WBeN2 in P6_3mc, No. 186 by r²SCAN → V/N 8.9 Å³ per atom
Zr2Mg2S5 in P-3m1, No. 164 by GGA-PBE → V/N 20.4 Å³ per atom
PdGeS3 in Pmma, No. 51 by r2SCAN+rVV10 → V/N 21.3 Å³ per atom
NbNaS6 in Cc, No. 9 by r²SCAN → V/N 21.7 Å³ per atom
CaCuZnSi2 in I-4m2 by r2SCAN+rVV10 → V/N 16.6 Å³ per atom
Mo2ZnLi2N4 in R-3m, No. 166 by r²SCAN → V/N 9.9 Å³ per atom
Y3LiSiSe6S in P6_3, No. 173 by r2SCAN+rVV10 → V/N 22.2 Å³ per atom
CsBiF4 in Pnma by rev-vdW-DF2 → V/N 17.4 Å³ per atom
InBr in P213 by HSE06+D3 → V/N 32.8 Å³ per atom [experiment: InBr (Cmcm): volume = 32.67 Å³/atom (diffraction)]
VScC2 in P6_3/mmc, No. 194 by r²SCAN → V/N 10.6 Å³ per atom
Nb3Hf2H3 in P4/nmm, No. 129 by r²SCAN → V/N 13.1 Å³ per atom
YC2 in Cmcm by r²SCAN → V/N 12.2 Å³ per atom [experiment: YC2 (I4/mmm): volume = 13.95 Å³/atom (diffraction)]
LuZrTc4 in F-43m by r²SCAN → V/N 17.3 Å³ per atom
Pd2Mg3Ba in P6/mmm, No. 191 by GGA-PBEsol → V/N 22.5 Å³ per atom
Zn2PdNi2 in I4/mmm, No. 139 by r²SCAN → V/N 12.3 Å³ per atom
WLiCsO4 in Cc, No. 9 by r²SCAN → V/N 20.5 Å³ per atom